Computed values

| Formula | Space group | Case | Functional | Atomic volume [Å³/atom] | measured |
|---|---|---|---|---|---|
| lanthanum gold antimonide (LaAuSb2) | P4/nmm | - | DFT-PBE | 27 | volume 25.66 Å³/atom (diffraction) |
| ordered Hg0.5Mg0.5Se | R3m | - | DFT-PBE | 29 | - |
| gallium antimonide (GaSb) | - | - | DFT-PBEsol | 29 | - |
| lead cadmium telluride (Pb2CdTe3) | P-3m1 | - | WC | 32 | - |
| gamma''-NbNi3 | I4/mmm | - | DFT (LDA) | 12 | volume 12.14 Å³/atom (diffraction) |
| AlBP2 | P-4m2 | - | DFT (LDA) | 15 | - |
| zinc selenide (ZnSe) | - | -2% biaxial strain in the (001) plane | PET-OMat-S+D3(BJ) (machine-learned potential) | 22 | unstrained ZnSe (F-43m): volume 22.55 Å³/atom (diffraction) |
| NaNS3 | R-3c | - | DFT-PBEsol | 18 | - |
| antifluorite Na2Se | - | at 2 GPa | vdW-DF | 26 | Na2Se (Fm-3m) at ambient pressure: volume 26.31 Å³/atom (diffraction) |
| β-Sn | - | at 3 GPa | DFT-PBEsol | 26 | Sn (I41/amd) at ambient pressure: volume 27.06 Å³/atom (298 K, diffraction) |
| hexagonal diamond Si | P63/mmc | - | SCC-DFTB (tight binding) | 20 | Si (Fd-3m): volume 20.02 Å³/atom (298 K, diffraction) |
| L12 ScIn3 | - | - | DFT-PBEsol | 22 | volume 22.18 Å³/atom (diffraction) |